{"compound": "rock-salt TiC", "space_group": "Fm-3m", "system": "-0.8% biaxial strain in the (001) plane", "method": "GGA-PBEsol", "bulk resistivity at room temperature [micro-ohm cm]": 11.8, "experiment": "unstrained TiC (face-centred cubic, Fm-3m): resistivity 68 μΩ cm (298 K)"}
{"compound": "Zn2STe", "space_group": "R3m", "system": "+1.5% biaxial strain in the (0001) plane", "method": "GGA-PBEsol", "out-of-plane strain normal to (0001) [%]": -0.913}
{"compound": "InBN2", "space_group": "P-4m2", "system": "under biaxial strain of -1% in the (001) plane", "method": "PET-OMat-S (machine-learned potential)", "remark": "doubtful", "directionally averaged lattice thermal conductivity κL at 300 K [W/m-K]": 30.71, "lattice thermal conductivity perpendicular to the c axis at 300 K [W/m-K]": 33.07, "κL,c(300 K) [W/m-K]": 25.99, "direction-averaged lattice contribution to the thermal conductivity at 300 K with every element isotopically pure [W/m-K]": 30.93}
{"compound": "D022 Al3Ti", "system": "at 6 gigapascals", "method": "GGA-PBE", "average volume per atom [Å³/atom]": 15.2}
{"compound": "GaInSbP3", "space_group": "P3m1", "system": "with the lattice vectors of InGaAlP3", "method": "GGA-PBEsol", "density of states within about 0.2 eV of the Fermi energy [states/eV per atom]": 0.530}
{"compound": "NaCl-type KI", "system": "at 2 gigapascals", "method": "PET-OMAD-S (machine-learned potential)", "remark": "without LO-TO splitting", "ω_max(Γ) [cm^-1]": 127, "experiment": "KI (Fm-3m): highest zone-centre phonon 101 cm⁻¹ (film, far-infrared transmission)"}
{"compound": "Nb2TaTiN4", "space_group": "P4mm", "method": "PET-OMat-S (machine-learned potential)", "E_f [eV atom⁻¹]": -1.16}
{"compound": "AlGaF6", "space_group": "R-3", "method": "GGA-PBE", "⟨ε∞⟩": 2.101, "isotropically averaged refractive index n(λ → ∞)": 1.450, "signed birefringence (nε − nω)": 0.003}
{"compound": "bcc Na", "system": "initial space group I-43d", "method": "WC", "density of states within about 0.4 eV of the Fermi energy [states/eV per atom]": 0.458}
{"compound": "IrRhAl2", "space_group": "P4/mmm", "method": "GGA-PBEsol", "C13 [GPa]": 176.8, "C33 [GPa]": 340.6, "C44 [GPa]": 129.1, "direction-averaged Drude plasma frequency [eV]": 4.605, "Drude ħω_p (ab-plane component) [eV]": 4.599, "c-axis unscreened plasma energy [eV]": 4.617}
{"compound": "LuScP2O8", "space_group": "I-4m2", "method": "GGA-PBEsol", "speed of sound (longitudinal, polycrystalline) [km/s]": 7.126, "S-wave velocity of the polycrystalline material [km/s]": 3.856, "ΘD (elastic) [K]": 576.6}
{"compound": "CuIrMo2", "space_group": "Pmm2", "method": "PET-OMat-S (machine-learned potential)", "Voigt–Reuss–Hill shear modulus [GPa]": 89.82, "Young's modulus (Voigt–Reuss–Hill average) [GPa]": 239.6, "Hill-averaged Poisson ratio": 0.334, "speed of sound (longitudinal, polycrystalline) [km/s]": 5.288, "S-wave velocity of the polycrystalline material [km/s]": 2.643, "ΘD (elastic) [K]": 362.4}
{"compound": "AlB2N2P", "space_group": "I-4m2", "system": "-2.4% strain applied along the [100] axis", "method": "PET-MAD-S 1.6 (machine-learned potential)", "directionally averaged lattice thermal conductivity κL at 300 K [W/m-K]": 65.60, "lattice thermal conductivity perpendicular to the c axis at 300 K [W/m-K]": 72.74, "κL,c(300 K) [W/m-K]": 51.34, "direction-averaged lattice contribution to the thermal conductivity at 300 K with every element isotopically pure [W/m-K]": 67.81}
{"compound": "Ni2CaAs2", "space_group": "I4/mmm", "method": "GGA-PBEsol", "ρ [g/cm³]": 6.356, "average nearest-neighbor distance [Å]": 2.493, "a [Å]": 4.036, "lattice parameter c [Å]": 9.856, "average Ca-site bond length (16 nearest neighbors) [Å]": 3.159, "experiment": "a = 4.055, c = 9.921 Å (collapsed-tetragonal ThCr2Si2-type, single crystal, 300 K, single-crystal XRD)"}
{"compound": "InPd", "space_group": "Pm-3m", "method": "LAK", "density of states within about 0.2 eV of the Fermi energy [states/eV per atom]": 0.327, "Fermi-surface average of vF [10⁵ m/s]": 10.88}
{"compound": "ZrNbSi", "space_group": "P3m1", "method": "GGA-PBEsol", "remark": "without LO-TO splitting", "ω_max(Γ) [cm^-1]": 405}
{"compound": "SiGe", "space_group": "Pmma", "system": "under biaxial strain of -1% in the (001) plane", "method": "HSE", "calculated band gap Eg [eV]": 0.84, "experiment": "Si0.5Ge0.5 (alloy, amorphous): optical gap 1.43 eV (film, hydrogenated a-Si,Ge:H, about 50 at.% Ge, magnetron sputtered, Tauc plot)"}
{"compound": "SiC", "space_group": "P3m1", "system": "-1.5% biaxial strain in the (0001) plane", "method": "PBE+D3(BJ)", "average volume per atom [Å³/atom]": 10.4, "experiment": "unstrained SiC (R3m): volume 10.33 Å³/atom (diffraction)"}
{"compound": "CdSe", "space_group": "P6_3/mmc", "method": "WC", "remark": "doubtful: it includes the strain energy of another functional's geometry", "E − EZB [meV per atom]": 116.2}
{"compound": "Zn2Ca3SrN4", "space_group": "Amm2", "method": "DFT-LDA", "E_f [eV atom⁻¹]": -0.91}
{"compound": "AlB2-type VB2", "space_group": "P6/mmm", "system": "+6.75% shear strain between [0001] and [11-20]", "method": "GGA-PBEsol", "bulk resistivity at room temperature [micro-ohm cm]": 8.4, "experiment": "unstrained VB2 (P6/mmm): resistivity 16 μΩ cm"}
{"compound": "zinc-blende GaAs", "space_group": "F-43m", "system": "(001)-plane biaxial strain: +4.5%, cell clamped out of plane", "method": "Tersoff (force field)", "strain energy [meV per atom]": 43.89, "average in-plane stress (σxx + σyy)/2 (tensile > 0) [GPa]": 6.250}
{"compound": "2H-MoSSe", "space_group": "P6_3mc", "system": "under biaxial strain of +2% in the (0001) plane", "method": "rev-vdW-DF2", "average volume per atom [Å³/atom]": 19.7}
{"compound": "L12 Pt3Sc", "method": "GGA-PBEsol", "density of states within about 0.2 eV of the Fermi energy [states/eV per atom]": 0.681, "Fermi-surface average of vF [10⁵ m/s]": 3.932, "Voigt–Reuss–Hill shear modulus [GPa]": 109.1, "Young's modulus (Voigt–Reuss–Hill average) [GPa]": 282.3, "C11 [GPa]": 334.8, "C12 [GPa]": 174.8}
{"compound": "NaCl-type SnSe", "method": "GGA-PBEsol", "Hill-averaged Poisson ratio": 0.275, "speed of sound (longitudinal, polycrystalline) [km/s]": 3.983, "S-wave velocity of the polycrystalline material [km/s]": 2.220, "ΘD (elastic) [K]": 247.8, "experiment": "SnSe (Pnma): longitudinal speed of sound 2730 m/s, or 2.73 km/s (ultrasonic pulse echo), transverse speed of sound 1250 m/s (ultrasonic pulse echo); SnSe (orthorhombic, Pnma): Debye temperature 210 K (80 K); SnSe (α, Pnma): Poisson's ratio 0.22"}
{"compound": "cubic BAs", "space_group": "F-43m", "system": "+3% biaxial strain in the (001) plane", "method": "GW (G0W0 from PBE)", "calculated smallest direct gap [eV]": 3.589, "experiment": "unstrained BAs (F-43m): smallest direct gap 4.12 eV (298 K, ellipsometry)"}
{"compound": "rutile IrO2", "system": "under biaxial strain of -0.75% in the (100) plane", "method": "DFT-LDA", "calculated band gap Eg [eV]": 0.00, "experiment": "unstrained IrO2 (rutile, P42/mnm): band gap 0 eV (metallic, no gap)"}
{"compound": "zinc-blende AlAs", "space_group": "F-43m", "system": "at 1 gigapascals", "method": "GFN1-xTB (tight binding)", "average volume per atom [Å³/atom]": 21.4, "experiment": "AlAs (F-43m) at ambient pressure: volume 22.67 Å³/atom (diffraction)"}
{"compound": "GaY3N4", "space_group": "P-4m2", "system": "with the lattice vectors of In3GaN4", "method": "GGA-PBEsol", "average nearest-neighbor distance [Å]": 2.083, "average Y-site bond length (4 nearest neighbors) [Å]": 2.167}
{"compound": "wurtzite ZnS", "space_group": "P6_3mc", "system": "under biaxial strain of +2.25% in the (0001) plane", "method": "GGA-PBEsol", "compression modulus [GPa]": 69, "experiment": "unstrained ZnS (P63mc): bulk modulus 80 GPa (energy-dispersive x-ray diffraction in a diamond anvil cell)"}
{"compound": "Zn2SSe", "space_group": "P-4m2", "system": "under biaxial strain of -3% in the (001) plane", "method": "GGA-PBEsol", "C33 [GPa]": 117.6, "C44 [GPa]": 42.15, "strain energy [meV per atom]": 11.61, "average in-plane stress (σxx + σyy)/2 (tensile > 0) [GPa]": -2.912, "Hill-averaged Poisson ratio": 0.332, "speed of sound (longitudinal, polycrystalline) [km/s]": 4.938}
{"compound": "NaCl-type HfC", "method": "GGA-PBE", "Hill-averaged Poisson ratio": 0.193, "speed of sound (longitudinal, polycrystalline) [km/s]": 6.217, "S-wave velocity of the polycrystalline material [km/s]": 3.835, "ΘD (elastic) [K]": 541.3, "experiment": "Poisson's ratio 0.18 (cubic), Debye temperature 461 K (NaCl type, 298 K, diffraction, X-ray Debye-Waller factors)"}